Compound  Symmetry  Functional  Remark  Result  experimental value
Sr2YSbO6  #12  DFT-r2SCAN  -  cell volume per atom 14.1 Å^3/atom  -
EuZn2Sb2  #164  r2SCAN+rVV10  the magnetic order is undecided  net magnetic moment μ 1.40 μB per atom  saturation moment per atom 1.44 μB (trigonal CaAl2Si2-type, single crystal, in a saturating field, 2 K, SQUID magnetometry)
K2PtBr4 (potassium bromoplatinite)  #123  r2SCAN+rVV10  -  cell volume per atom 32.5 Å^3/atom  -
GaSe grown at 900 °C with anion share 1, incorporating 30% GaS and 10^16.55 cadmium atoms per cm³  -  Ours   (r2SCAN)  -  log10 p (cm^-3) 16.10; log10 of the compensating charge concentration in cm⁻³ 14.3; log₁₀ of the solubility C_sol in cm⁻³ 17.79; supersaturation of the dopant -0.333 eV  -